Computed values

- wurtzite AlN with 16.7% Sc on the cation sublattice, film orientation (0001), -1% biaxial strain, Al<sub>40</sub>Sc<sub>8</sub>N<sub>48</sub> simulation cell, one quasi-random structure: r2SCAN (remark: not checked against measurements) unit-cell parameter a 3.152 Å, lattice constant c 5.048 Å
- polar orthorhombic (Pca21) Hf0.5Zr0.5O2 with Ce on 18.8% of the cation sites, stress-free, one quasi-random Hf13Zr13Ce6O64 cell: PBEsol unit-cell parameter a 5.288 Å, b 5.121 Å, lattice constant c 5.141 Å
- wurtzite Ga<sub>0.75</sub>Sc<sub>0.25</sub>N with 12.5% Lu on the cation sublattice, cell and ions relaxed to zero stress, single Ga<sub>30</sub>Sc<sub>12</sub>Lu<sub>6</sub>N<sub>48</sub> SQS cell: PBEsol (remark: not checked against measurements) unit-cell parameter a 3.346 Å, lattice constant c 5.178 Å
- Al<sub>0.67</sub>Sc<sub>0.33</sub>N with 12.5% cation-site B doping in the layered-hexagonal (h-BN-type) phase, layers held planar, cell and ions relaxed to zero stress, single Al<sub>26</sub>Sc<sub>16</sub>B<sub>6</sub>N<sub>48</sub> SQS cell: r2SCAN (remark: not checked against measurements) unit-cell parameter a 3.364 Å, lattice constant c 4.485 Å
- Mg-Zr co-doped h-BN-like GaN (8.33% Mg, 8.33% Zr of cation sites), constrained to be planar, cell and ions relaxed to zero stress, single Ga<sub>40</sub>Mg<sub>4</sub>Zr<sub>4</sub>N<sub>48</sub> SQS cell: LDA (remark: not checked against measurements) unit-cell parameter a 3.340 Å, lattice constant c 4.621 Å
- Cr3Si-type Nb<sub>3</sub>Al: RPBE (remark: the lattice has imaginary phonons at 295 K in one or more functionals) a-axis lattice constant 5.2273 Å [experiment: a = 5.187 Å (A15, pressed powder fired in helium)]
- polar orthorhombic (Pca21) ZrO2 with Al on 6.25% of the cation sites, Y on 6.25% of the cation sites and compensating vacancies on 3.12% of the O sites, stress-free, one quasi-random Zr28Al2Y2O62 cell: PBEsol (remark: not checked against measurements; a more distorted form of the stress-free polar phase is lower) unit-cell parameter a 5.263 Å, b 5.062 Å, lattice constant c 5.077 Å
- wurtzite GaN with 16.7% La on the cation sublattice, film orientation (0001), -2% biaxial strain, Ga<sub>40</sub>La<sub>8</sub>N<sub>48</sub> simulation cell, one quasi-random structure: r2SCAN (remark: not checked against measurements) unit-cell parameter a 3.255 Å, lattice constant c 5.421 Å
- RhBi<sub>3</sub> (Pnma), lattice constants ordered as b < a < c: r2SCAN (remark: without dispersion, so weakly bound layers or chains may lie too far apart) a-axis lattice constant 8.864 Å, lattice constant b 4.374 Å, lattice parameter c 11.461 Å
- rock salt ZnO with Sc on 4.17% of the cation sites and compensating vacancies on 2.08% of the cation sites, stress-free, one quasi-random Zn45Sc2O48 cell: PBEsol unit-cell parameter a 4.269 Å
- Ir: RPBE a-axis lattice constant 3.886 Å [experiment: a = 3.82 Å (fcc)]
- cubic zinc-blende AlN with 16.7% of the cations substituted by In, cell and ions relaxed to zero stress, single Al<sub>40</sub>In<sub>8</sub>N<sub>48</sub> SQS cell: r2SCAN+rVV10 (remark: not checked against measurements) unit-cell parameter a 4.464 Å
- wurtzite Al0.67Sc0.33N with Zn on 12.5% of the cation sites and compensating vacancies on 4.17% of the N sites, stress-free, one quasi-random Al26Sc16Zn6N46 cell: r2SCAN (remark: not checked against measurements) unit-cell parameter a 3.314 Å, lattice constant c 4.966 Å
- MgAu<sub>2</sub>Ga (P6<sub>3</sub>/mmc): PBEsol a-axis lattice constant 4.3763 Å, lattice parameter c 8.6148 Å [experiment: a = 4.402, c = 8.54 Å (297 K, X-ray diffraction)]
- LaAlO<sub>3</sub> in its perovskite form, (001) epilayer with -1% biaxial strain, sp. gr. I4/mcm, pseudocubic a ≤ b: PBEsol (remark: not checked against measurements) cell parameter a 3.742 Å, lattice constant b 3.742 Å, lattice parameter c 3.819 Å, V<sub>cell</sub>/Z 53.46 Å³, mean bridging-anion bond angle between neighbouring octahedra 170.3 deg
- wurtzite AlN with 33.3% In on the cation sublattice, film orientation (0001), +2% biaxial strain, Al<sub>32</sub>In<sub>16</sub>N<sub>48</sub> simulation cell, one quasi-random structure: r2SCAN+rVV10 (remark: not checked against measurements) unit-cell parameter a 3.307 Å, lattice constant c 5.157 Å